Simulation summary

When α-ZnP2O6 (C2/c) is calculated with r2SCAN, the calculated band gap is 5.71 eV.
When CsPbCl3 (Imma) is calculated with r2SCAN+rVV10, the volume per atom is 34.8 Å^3/atom. Experiment gives CsPbCl3 (Pm-3m) a volume of 35.22 Å³/atom (diffraction).
We ran PBE on RuH (Fm-3m) and found that its net magnetization is 0.00 Bohr magnetons per atom.
We ran r2SCAN+U on MnMoO4 (P63mc) and found that its largest site-resolved magnetic moment is 4.01 μ_B, its magnetisation μ0M is 0.00 T and its energetic preference for ferromagnetism over the lowest-lying alternative ordering is -9 meV per magnetic atom.
We ran diffusion Monte Carlo on cohesion (with LDA's fixed nodes) on 1T-Sc2CCl2 (P-3m1) and found that its E_coh (DMC) is 5.35 eV per atom.
When Cs2CoMnF6 (Fm-3m) is calculated with r2SCAN+rVV10, the formation energy is -2.82 eV per atom.
When rock-salt MgS (Fm-3m) is calculated with r2SCANh, the volume per atom is 17.6 Å^3/atom. Measurements on MgS (Fm-3m) find a volume of 17.61 Å³/atom (diffraction).
When SrCuScS3 (Cmcm) is calculated with r2SCAN+rVV10, the K0 is 70 GPa.
We ran r2SCAN+rVV10 on CdIn2Te4 (R-3m) and found that its volume per atom is 34.9 Å^3/atom. Experiment gives CdIn2Te4 (I-4) a volume of 34.10 Å³/atom (diffraction).
We ran HSE06 on Rb3Bi2Br9 (P321) and found that its calculated band gap is 3.26 eV. Measurements on Rb3Bi2Br9 (orthorhombic, Pnma) find a band gap of 2.62 eV.
We ran r2SCAN on Pr2ZrTiAs2 (P-4m2) and found that its formation energy is -1.11 eV per atom.
When PtSnF8 (C2) is calculated with r2SCAN+rVV10, the ρ is 6.42 g/cm3, the energy relative to the most stable decomposition products is 59 meV atom⁻¹ and the E_coh is 3.68 eV per atom.
When Bi2Th5S13 (P-3m1) is calculated with r2SCAN+rVV10, the volume per atom is 29.0 Å^3/atom.
We ran r2SCAN on RbNbO3 (P4mm) and found that its ρ is 4.64 g/cm3, its energy relative to the most stable decomposition products is 19 meV atom⁻¹ and its E_coh is 5.85 eV per atom.
We ran PBE on Rb2OsO5 (I4mm) and found that its formation energy is -1.38 eV per atom.
When Zr4Se9S3 (Pm) is calculated with r2SCAN+rVV10, the calculated band gap is 0.79 eV.